Calculated properties

When K2PbPuSe4 (P2/m) is calculated with HSE06, the calculated least direct gap is 0.87 eV.
When Cs3Sr2UO6 (C2/m) is calculated with HSE06, the calculated least direct gap is 2.94 eV.
We ran HSE06 on MnTi2NbO8 (Cmmm) and found that its calculated least direct gap is 2.79 eV.
When RbCaZnI5 (C2/c) is calculated with r2SCAN+rVV10, the calculated least direct gap is 3.47 eV and the calculated band gap with spin-orbit coupling is 3.21 eV.
When Na3Cd3ReO8 (R-3m) is calculated with HSE06, the calculated least direct gap is 2.91 eV, the calculated band gap with spin-orbit coupling is 2.78 eV and the calculated least direct gap with spin-orbit coupling is 2.85 eV.
Experimentally, MgSc2Se4 (Fd-3m) has an optical gap of 2.3 eV (a weak edge, below a stronger one near 2.8 eV, at 295 K, from a Tauc plot of absorption, on a powder). When spinel MgSc2Se4 is calculated with GW (G0W0@r2SCAN), the calculated least direct gap is 2.78 eV, the quasiparticle weight at valence top is 0.77, the quasiparticle weight at conduction bottom is 0.75, the calculated band gap with spin-orbit coupling is 2.64 eV and the calculated least direct gap with spin-orbit coupling is 2.64 eV.
We ran GW (G0W0@r2SCAN) on BaGaH5 (P21) and found that its calculated least direct gap is 5.63 eV, its quasiparticle weight at valence top is 0.78, its quasiparticle weight at conduction bottom is 0.83, its calculated band gap with spin-orbit coupling is 5.31 eV and its calculated least direct gap with spin-orbit coupling is 5.63 eV.
Measurements on KPb2Cl5 (P21/c) find a band gap of 4.79 eV (monoclinic). When KPb2Cl5 (P21/c) is calculated with HSE06, the calculated least direct gap is 4.73 eV, the calculated band gap with spin-orbit coupling is 3.97 eV and the calculated least direct gap with spin-orbit coupling is 4.06 eV.
When Cs2Y2UTe6 (C2/m) is calculated with r2SCAN+rVV10, the calculated least direct gap is 0.78 eV and the calculated band gap with spin-orbit coupling is 0.57 eV.
We ran r2SCAN+rVV10 on BaTe2 (Pnma) and found that its calculated least direct gap is 0.86 eV and its calculated band gap with spin-orbit coupling is 0.58 eV.
We ran HSE06 on C12H14CuF3O2 (P-1) and found that its calculated least direct gap is 3.47 eV and its calculated band gap with spin-orbit coupling is 3.44 eV.
We ran HSE06 on KUO2(NO3)3 (C2/c) and found that its calculated least direct gap is 4.79 eV, its calculated band gap with spin-orbit coupling is 4.56 eV and its calculated least direct gap with spin-orbit coupling is 4.56 eV.
We ran HSE06 on K2CoPt2S4 (C2/m) and found that its calculated least direct gap is 2.13 eV and its calculated band gap with spin-orbit coupling is 1.90 eV.
We ran HSE06 on Cu2MoBr6 (C2/m) and found that its calculated least direct gap is 0.19 eV.
We ran HSE06 on CrV2O6 (P42/mnm) and found that its calculated least direct gap is 0.39 eV.
We ran HSE06 on Sr4Bi2O9 (P21/c) and found that its calculated least direct gap is 2.36 eV, its calculated band gap with spin-orbit coupling is 2.39 eV and its calculated least direct gap with spin-orbit coupling is 2.39 eV.
We ran HSE06 on TlYSi2O6 (C2/c) and found that its calculated least direct gap is 5.50 eV, its calculated band gap with spin-orbit coupling is 5.16 eV and its calculated least direct gap with spin-orbit coupling is 5.26 eV.
When K6MnSe4 (P63mc) is calculated with HSE06, the calculated least direct gap is 2.59 eV.
Experiment gives ZnIn2Te4 (I-4) a smallest direct gap of 1.87 eV (reflectivity) and a band gap of 1.4 eV (indirect, photoconductivity). We ran HSE06 on ZnIn2Te4 (I-4) and found that its calculated least direct gap is 1.73 eV, its calculated band gap with spin-orbit coupling is 1.42 eV and its calculated least direct gap with spin-orbit coupling is 1.42 eV.
We ran HSE06 on Sr2Pb2GdCu3O8 (P4/mmm) and found that its calculated least direct gap is 2.24 eV.
When LiCu3ZrSe4 (P-43m) is calculated with HSE06, the calculated least direct gap is 2.89 eV and the calculated band gap with spin-orbit coupling is 2.66 eV.
We ran HSE06 on Cs2TeI2Cl4 (I4/mmm) and found that its calculated least direct gap is 2.45 eV, its calculated band gap with spin-orbit coupling is 2.08 eV and its calculated least direct gap with spin-orbit coupling is 2.27 eV.
When RbTl2UBr6 (R3) is calculated with HSE06, the calculated least direct gap is 3.09 eV.
We ran HSE06 on K2Cu2ZrTe4 (C222) and found that its calculated least direct gap is 1.90 eV, its calculated band gap with spin-orbit coupling is 1.72 eV and its calculated least direct gap with spin-orbit coupling is 1.88 eV.
When K2Be(C2O4)2 (Pnma) is calculated with HSE06, the calculated least direct gap is 5.29 eV and the calculated band gap with spin-orbit coupling is 5.29 eV.
When Eu2DyNbO6 (I4/m) is calculated with HSE06 (remark: 4f levels left out), the calculated least direct gap is 1.83 eV.
When C10H10N2 (Fdd2) is calculated with HSE06, the calculated least direct gap is 3.98 eV and the calculated band gap with spin-orbit coupling is 3.99 eV.
We ran HSE06 on MnTa2O6 (P-31m) and found that its calculated least direct gap is 4.21 eV and its calculated band gap with spin-orbit coupling is 4.20 eV.
When BiGaCrO6 (P42nm) is calculated with HSE06, the calculated least direct gap is 2.47 eV and the calculated band gap with spin-orbit coupling is 2.29 eV.
We ran HSE06 on Y6NbO12 (R-3) and found that its calculated least direct gap is 1.75 eV.
When Sr2Mn3O8 (C2/m) is calculated with GW (G0W0@r2SCAN), the calculated least direct gap is 3.16 eV, the calculated band gap with spin-orbit coupling is 3.10 eV, the quasiparticle weight at valence top is 0.70 and the quasiparticle weight at conduction bottom is 0.70.
We ran HSE06 on Na2AuH5 (I4mm) and found that its calculated least direct gap is 2.75 eV, its calculated band gap with spin-orbit coupling is 1.72 eV and its calculated least direct gap with spin-orbit coupling is 2.76 eV.